Computed values

Experimentally, unstrained LaAlO3 (Pm-3m) has a volume of 11.08 Å³/atom (diffraction). When cubic LaAlO3 [Pm-3m] (+1.5% uniaxial strain along [110]) is calculated with CHGNet 0.3.0+D3(BJ) (machine-learned potential), the average volume per atom is 10.9 A^3/atom.
In experiments on unstrained O3W (P4/nmm), the volume is 13.83 Å³/atom (diffraction). When alpha-O3W [No. 129] ((001) plane strained biaxially by +0.8%) is calculated with LDA, the average volume per atom is 13.8 A^3/atom.
When AlCoCu [No. 107] is calculated with PET-OMat-S (machine-learned potential), the average volume per atom is 11.9 A^3/atom.
Measurements on LaPd3 (Pm-3m) find a volume of 18.98 Å³/atom (diffraction). We ran PBE on L12 LaPd3 [Pm-3m] and found that its average volume per atom is 19.0 A^3/atom.
We ran PET-OMat-S (machine-learned potential) on ordered AlP0.625As0.25Sb0.125 [No. 160] and found that its average volume per atom is 22.5 A^3/atom.
When Sr3Zr2O7 [I4/mmm] is calculated with PET-OMat-S (machine-learned potential), the average volume per atom is 15.3 A^3/atom.
We ran PBEsol on BaZnSeTe [R3m] and found that its average volume per atom is 29.1 A^3/atom.
We ran MACE-MPA-0 (machine-learned potential) on O6Sr2TaTi [No. 225] and found that its average volume per atom is 12.9 A^3/atom.
We ran PBE on SnC [P3m1] (at 4.5 GPa) and found that its average volume per atom is 15.9 A^3/atom.
We ran PBEsol on CdMnSeTe [Cm] (-1% biaxial strain in the (001) plane) and found that its average volume per atom is 28.8 A^3/atom.
Measurements on InTe2Tl (I4/mcm) find a volume of 32.38 Å³/atom (diffraction). When TlSe-type InTe2Tl is calculated with PBEsol, the average volume per atom is 31.5 A^3/atom.
We ran PBEsol on HfSn3O8 [Pmmm] (at 1.5 GPa) and found that its average volume per atom is 10.8 A^3/atom.